Calculated properties

Ag6 Se5 Te1 (P3m1) (-1.5% [0001] uniaxial strain) was studied in LDA, where its DOS within ~0.4 eV of E$_{F}$ equals 0.342 states/eV per atom.
Mo1 Nb1 S8 W2 (Pmm2) (under biaxial strain of +1% in the (010) plane) was studied in LDA, where its DOS within ~0.4 eV of E$_{F}$ equals 0.226 states/eV per atom.
Within r²SCAN+D3(BJ), TiPt3SSe7 (Pm) (at 2 GPa) is found to have a DOS within ~0.4 eV of E$_{F}$ of 0.197 states/eV per atom.
Mo1 Te4 Ti1 (P2$_{1}$/m) (+3% biaxial strain in (001), no Poisson relaxation) was studied in LDA, where its DOS within ~0.4 eV of E$_{F}$ equals 0.488 states/eV per atom, its strain energy equals 21.61 meV/atom and its average in-plane stress (σ$_{xx}$ + σ$_{yy}$)/2 (tensile > 0) equals 4.291 GPa.
Ir4 Pt1 Ru1 Si6 (I$\bar{4}$2m) (in the RuPtNi$_{4}$Si$_{6}$ lattice) was studied in PBE, where its DOS within ~0.4 eV of E$_{F}$ equals 0.471 states/eV per atom.
daubréelite (FeCr$_{2}$S$_{4}$) was studied in LAK, where its DOS within ~0.4 eV of E$_{F}$ equals 0.397 states/eV per atom, its spin polarization near the Fermi level equals 99.97 % and its max. atomic spin moment m$_{s}$ equals 3.514 μ_B. In experiments on FeCr2S4 (Fd-3m), the ordered moment is 4.2 μB (powder, for Fe, neutron diffraction).
Within LDA, S10 Sn4 Ta1 (P$\bar{3}$m1) (+1.6% [1$\bar{1}$00] uniaxial strain) is found to have a DOS within ~0.4 eV of E$_{F}$ of 0.178 states/eV per atom.
Within LDA, Ga16 Ni7 Ti6 (Fm$\bar{3}$m) is found to have a DOS within ~0.4 eV of E$_{F}$ of 0.433 states/eV per atom.
Within r2SCAN, Hf3Nb2Mo3N8 (Pm) (+3% uniaxial strain along [100], other dimensions held) is found to have a DOS within ~0.4 eV of E$_{F}$ of 0.396 states/eV per atom.
Within PBE, O8 Ta1 V3 (Pmmm) is found to have a DOS within ~0.4 eV of E$_{F}$ of 0.542 states/eV per atom, a spin polarization near the Fermi level of 93.78 % and a max. atomic spin moment m$_{s}$ of 1.373 μ_B.
Within PBE+D3(BJ), Se4 Sn1 Ti1 (P$\bar{3}$m1) is found to have a DOS within ~0.4 eV of E$_{F}$ of 0.586 states/eV per atom.
Within PBE, Co1 Ru5 (P$\bar{3}$m1) (under biaxial strain of -1.5% in the (0001) plane) is found to have a DOS within ~0.4 eV of E$_{F}$ of 0.967 states/eV per atom, a spin polarization near the Fermi level of -4.06 %, a max. atomic spin moment m$_{s}$ of 1.188 μ_B, a strain energy of 12.94 meV/atom and an average in-plane stress (σ$_{xx}$ + σ$_{yy}$)/2 (tensile > 0) of -10.32 GPa.